First-principles data

With HSE, we obtain for the (100) surface of Pb3S2Se [C2/m] (6.4 Å film) a calculated smallest direct gap of 0.966 eV. Calculations on a sheet of InTe [P63/mmc] (2 layers) with PBE+D3(BJ) yield a mean distance to the nearest neighbour of 2.825 Å, a height between the outermost atoms of 14.40 Å and a mean spacing of the layers of 8.799 Å. With LDA, we obtain for the (010) surface plane of MnFe3 [No. 12] (7.2 Å thick layer) (remark: doubtful) a density of states within about 0.2 eV of the Fermi level of 1.693 states/eV per atom. Calculations on Bi substituting for Te (site 1 of 2) in Sn2SSeTe2 [P3m1] (1 in 8) with PBE+D3(BJ) yield a density of states within about 0.4 eV of the Fermi level of 0.362 states/eV per atom. Calculations on NbRuO4 [No. 14] with GGA-PBE yield a mean distance from Ru to its 6 nearest neighbours of 2.044 Å. With LDA, we obtain for a 2D slab of 3R-WS2 [No. 160] (2-layer) (remark: doubtful) an ionization energy of 5.44 eV. When WS2 (R3m) is measured, the ionisation energy is 5.74 eV (film, 1 layer). With MACE-MPA-0 (machine-learned potential), we obtain for a neutral H interstitial in SnSiC2 [P3m1] (32-atom cell, from the pure elements) a formation energy of 0.78 eV. With GGA-PBE, we obtain for the (101) surface plane of CuAl2-type Ta2Ni (5.8 Å thick layer) a surface energy of 2.71 J/m2. Calculations on a substitutional Zn impurity at the Al site in IrCuAl2 [No. 123] (12.5% Zn doping) with GGA-PBEsol yield a density of states within about 0.4 eV of the Fermi level of 0.267 states/eV per atom. Calculations on a substitutional In impurity at the Sn site (site 2 of 2) in ordered Sn0.75Ge0.25O2 [No. 65] (1 of 6 replaced) with PET-OMAD-S+D3(BJ) (machine-learned potential) yield a substitution energy of 2.07 eV. Calculations on the (010) surface plane of ordered Ge0.5Si0.5O2 [No. 65] (9.2 Å thick layer) with PBE+D3(BJ) yield a calculated band gap of 2.07 eV. Calculations on TiNbO4 [Cmmm] with GGA-PBEsol yield a density of states within about 0.2 eV of the Fermi level of 0.560 states/eV per atom.